DFT results

Task: estimate the PET-OMat-S (machine-learned potential) result for tetragonal Ni3Pt2Fe3Mn2 in P4/mmm, no. 123 (remark: not the ground state).
Answer: bulk modulus 172 GPa

Task: estimate the r²SCAN result for In2Ga2ZnCuO8 in Pm.
Answer: largest spin moment on one atom 0.682 μB

In the lab, unstrained In3S4 (Fd-3m) shows a volume of 22.02 Å³/atom (diffraction).
Q: What does BEEF-vdW give for In3S4 in Cmmm (-1% uniaxial strain along [010])?
A: The volume is 23.7 Å³ per atom.

Task: estimate the HSE06 result for cubic NiLaO3 in Pm-3m, no. 221.
Answer: density of states within about 0.2 eV of the Fermi level 0.205 states/eV per atom

Task: estimate the LDA result for orthorhombic CaI2 in Pnma, no. 62.
Answer: volume 37.1 Å³ per atom

Task: estimate the r²SCAN result for hexagonal NpI3 in P63/m, no. 176 (remark: not the ground state).
Answer: magnetic moment 1.00 μB per atom

Q: What does GGA-PBEsol give for tetragonal PdNbTa in P4/nmm, no. 129?
A: The computed band gap is 0.00 eV.

Q: What does r2SCAN0 give for monoclinic C2H12F6N6Ti in C2/m, no. 12?
A: The computed band gap is 5.50 eV.

Task: estimate the DD-r2SCANH result for beta-TiAl2O5 in Cmcm, no. 63 (under uniaxial strain of +2% in the [001] direction).
Answer: computed band gap 5.75 eV

Q: What does r²SCAN give for tetragonal PdTa4 in I4/m, no. 87 (under 7.5 GPa pressure)?
A: The lattice constant a is 7.096 Å, the lattice constant c is 3.346 Å, the density is 16.37 g/cm³, the mean distance to the nearest neighbour is 2.786 Å, the shortest distance from Ta to its first shell of neighbours is 2.780 Å and the longest distance from Ta to its first shell of neighbours is 3.346 Å.

Task: estimate the LDA result for monoclinic Ga2K2As3 in P21/c, no. 14 (+2.25% strain along the [100] axis, no transverse cell relaxation).
Answer: hole mass (harmonic mean over directions) 0.325 m_e

Task: estimate the PET-OMat-S+D3(BJ) (machine-learned potential) result for hexagonal N in P63/mmc, no. 194 (+1% equibiaxial strain in (0001)).
Answer: energy relative to the unstrained cell 0.048 meV/atom and mean in-plane stress, positive in tension 0.016 GPa